Simulation summary

PBEsol predicts that InGaPAs (R3m, #160) has a lattice constant a of 4.069 Å, a lattice constant c of 20.13 Å, a mass density of 5.014 g/cm3, an average nearest-neighbor distance of 2.469 Å and a closest atom–atom distance of 2.442 Å.
PBE predicts that 2H-silver has a lattice constant a of 2.939 Å, a lattice constant c of 4.785 Å, a mass density of 10.01 g/cm3, an average nearest-neighbor distance of 2.933 Å and a closest atom–atom distance of 2.933 Å. Measurements on it find a = 2.93, c = 4.79 Å (diffraction). Measurements on Ag (cubic close-packed, Fm-3m) find a density of 10.5 g/cm³.
PBEsol gives Fe2CoNi (I-4m2, #119) a lattice constant a of 3.469 Å, a lattice constant c of 7.212 Å, a mass density of 8.776 g/cm3, an average nearest-neighbor distance of 2.453 Å and a closest atom–atom distance of 2.453 Å.
PBEsol gives FeB4 (Pnnm) a lattice constant a of 4.480 Å, a lattice parameter b of 5.274 Å, a lattice constant c of 2.992 Å, a mass density of 4.655 g/cm3, an average nearest-neighbor distance of 1.760 Å and a closest atom–atom distance of 1.701 Å. In experiments on FeB4 (Pnnm), a = 4.579, b = 5.298, c = 2.999 Å (orthorhombic Pnnm, single crystal X-ray diffraction, on the paper's own axes).
PBE predicts that Sn substituting for Sb in a sheet of ScGe2SbSe5 (1 in 4) has a lattice constant a of 3.968 Å, an out-of-plane distance between the outermost atoms of 13.25 Å, an average of the 6 shortest interatomic distances from the doping site of 2.948 Å and an areal strain based on area per atom of -0.810 %.
PBEsol predicts that GaAl2N3 (Cmc21, #36) has a lattice constant a of 3.135 Å, a lattice parameter b of 16.29 Å, a lattice constant c of 5.058 Å, a mass density of 4.262 g/cm3, an average nearest-neighbor distance of 1.898 Å and an average distance between Ga and its 4 nearest neighbours of 1.939 Å.
PBE gives Al substituting for Sc in ScInN2 (P4/mmm) (1 in 8) a lattice constant a of 3.239 Å, a lattice constant c of 4.617 Å, an average of the 6 shortest interatomic distances from the doping site of 2.209 Å and a volume change per atom of -1.381 %.
r2SCAN gives Ge substituting for In (site 1 of 3) in In3Al2As4Sb (P1) (1 in 9) a lattice constant a of 4.249 Å, a lattice parameter b of 6.031 Å, a lattice constant c of 11.26 Å, an average of the 4 shortest interatomic distances from the doping site of 2.545 Å and a volume change per atom of -0.303 %.
PBE+D3(BJ) predicts that TiSnS3Se (P3m1, #156) has a lattice constant a of 3.555 Å and a lattice constant c of 11.56 Å.
PBEsol predicts that an Al-on-Ga substitution (6-fold site) in In2Ga2GeO8 (P1, #1) (1-in-4 replacement) has a lattice constant a of 3.124 Å, a lattice parameter b of 6.511 Å, a lattice constant c of 8.093 Å, an average of the 6 shortest interatomic distances from the doping site of 1.948 Å and a volume change per atom of -1.422 %.
rev-vdW-DF2 gives Ge2BiSbS5 (R3m, #160) a lattice constant a of 3.868 Å and a lattice constant c of 48.88 Å.
r2SCAN gives Sn substituting for Ga (site 2 of 3) in Ga3AlS6 (R3) (1 in 9) a lattice constant a of 6.168 Å, a lattice constant c of 16.77 Å, an average of the 6 shortest interatomic distances from the doping site of 2.635 Å and a volume change per atom of 2.838 %.
PBE gives a Ge-on-Al substitution in InAlP2 (P-4m2, #115) (1-in-8 replacement) a lattice constant a of 4.058 Å, a lattice constant c of 5.742 Å, an average of the 4 shortest interatomic distances from the doping site of 2.481 Å and a volume change per atom of 0.915 %.
PBEsol predicts that an In-on-Ge substitution in Cd3GeS4 (R3m, #160) (1-in-4 replacement) has a lattice constant a of 7.629 Å, a lattice constant c of 9.375 Å, an average of the 3 shortest interatomic distances from the doping site of 2.657 Å and a volume change per atom of 0.287 %.
PBEsol gives Ga4AlN5 (R3m, #160) a lattice constant a of 3.163 Å and a lattice constant c of 38.73 Å.
PBE predicts that MgF2 (Imma) has a lattice constant a of 3.905 Å, a lattice parameter b of 6.388 Å and a lattice constant c of 8.958 Å.
PBEsol gives As substituting for S in Y2SSe2 (P-6m2) (under -1% of biaxial strain in the (0001) plane (on the ordered crystal's own axes), 1 in 7) a lattice constant a of 4.281 Å, a lattice constant c of 8.933 Å, an average of the 3 shortest interatomic distances from the doping site of 2.610 Å and a volume change per atom of -0.219 %.
PBEsol predicts that a Bi-on-Se substitution in CdHgSe2 (P-4m2, #115) (12.5% Bi doping) has a lattice constant a of 4.370 Å, a lattice constant c of 6.176 Å, an average of the 4 shortest interatomic distances from the doping site of 2.789 Å and a volume change per atom of 2.938 %.
PBE predicts that NbW2Mo2 (I4mm, #107) has a lattice constant a of 3.192 Å and a lattice constant c of 16.04 Å.
PBEsol predicts that SnSi3O8 (Cmmm, #65) has a lattice constant a of 6.040 Å, a lattice parameter b of 6.222 Å, a lattice constant c of 5.673 Å, a mass density of 5.156 g/cm3, an average nearest-neighbor distance of 1.809 Å and an average distance between Sn and its 6 nearest neighbours of 2.008 Å.
PBE predicts that an Al-on-Cd substitution (site 4 of 4) in Cd4Zn2Se3Te3 (Cm, #8) (8.33% Al doping) has a lattice constant a of 16.33 Å, a lattice parameter b of 4.431 Å, a lattice constant c of 10.53 Å, an average of the 4 shortest interatomic distances from the doping site of 2.534 Å and a volume change per atom of -0.273 %.
PBE predicts that HfTiSi4 (Amm2, #38) has a lattice constant a of 3.618 Å, a lattice parameter b of 3.613 Å, a lattice constant c of 14.13 Å, a mass density of 6.091 g/cm3, an average nearest-neighbor distance of 2.538 Å and a closest atom–atom distance of 2.410 Å.
PBE predicts that a Ga-on-Si substitution (site 2 of 4) in SnSi4C5 (R3m, #160) (1-in-12 replacement) has a lattice constant a of 3.201 Å, a lattice constant c of 39.75 Å and a volume change per atom of 1.012 %.
LDA gives a sheet of VF4 (remark: doubtful) a lattice constant a of 4.765 Å and a lattice parameter b of 5.240 Å.
r2SCAN predicts that a Ga-on-Cd substitution in cadmium oxide (CdO) (P42/mnm, #136) (1-in-16 replacement) has a lattice constant a of 6.060 Å, a lattice constant c of 3.627 Å, an average of the 4 shortest interatomic distances from the doping site of 1.877 Å and a volume change per atom of -1.934 %.
PBE predicts that TlGaSeTe (P4/mbm, #127) has a lattice constant a of 8.440 Å, a lattice constant c of 6.731 Å, a mass density of 6.659 g/cm3, an average nearest-neighbor distance of 2.725 Å and a closest atom–atom distance of 2.474 Å.
LDA predicts that BaCuTeF (P4/nmm, #129) has a lattice constant a of 4.322 Å, a lattice constant c of 9.138 Å, a mass density of 6.762 g/cm3, an average nearest-neighbor distance of 2.608 Å and a closest atom–atom distance of 2.605 Å. In the lab, BaCuTeF (P4/nmm) shows a = 4.43, c = 9.371 Å (cell quoted from ICSD entry 245624).
PBEsol predicts that V2MnCo (P4/mmm, #123) has a lattice constant a of 2.864 Å, a lattice constant c of 5.663 Å, a mass density of 7.712 g/cm3, an average nearest-neighbor distance of 2.463 Å and a closest atom–atom distance of 2.455 Å.
PBEsol predicts that a Ni-on-Mn substitution in FeMn (Pm-3m, #221) (25% Ni doping) has a lattice constant a of 2.781 Å, an average of the 8 shortest interatomic distances from the doping site of 2.408 Å and a volume change per atom of 0.827 %.
PBEsol predicts that a Fe-on-Cu substitution (site 2 of 2) in MgCu2 (R-3m, #166) (25% Fe doping, -1.5% biaxial strain in the (111) plane) has a lattice constant a of 4.835 Å, a lattice constant c of 12.16 Å, an average of the 6 shortest interatomic distances from the doping site of 2.461 Å and a volume change per atom of 0.025 %.
r2SCAN gives a Pd-on-Ru substitution (site 4 of 5) in Ru9Rh (P-6m2, #187) (2.78% Pd doping) a lattice constant a of 2.708 Å, a lattice constant c of 21.42 Å, an average of the 12 shortest interatomic distances from the doping site of 2.695 Å and a volume change per atom of 0.186 %.
PBE gives a (100) slab of GaSn (thickness t ≈ 11 Å) a lattice constant a of 3.097 Å, a lattice parameter b of 5.549 Å, an average nearest-neighbor distance of 2.895 Å and an out-of-plane distance between the outermost atoms of 8.699 Å.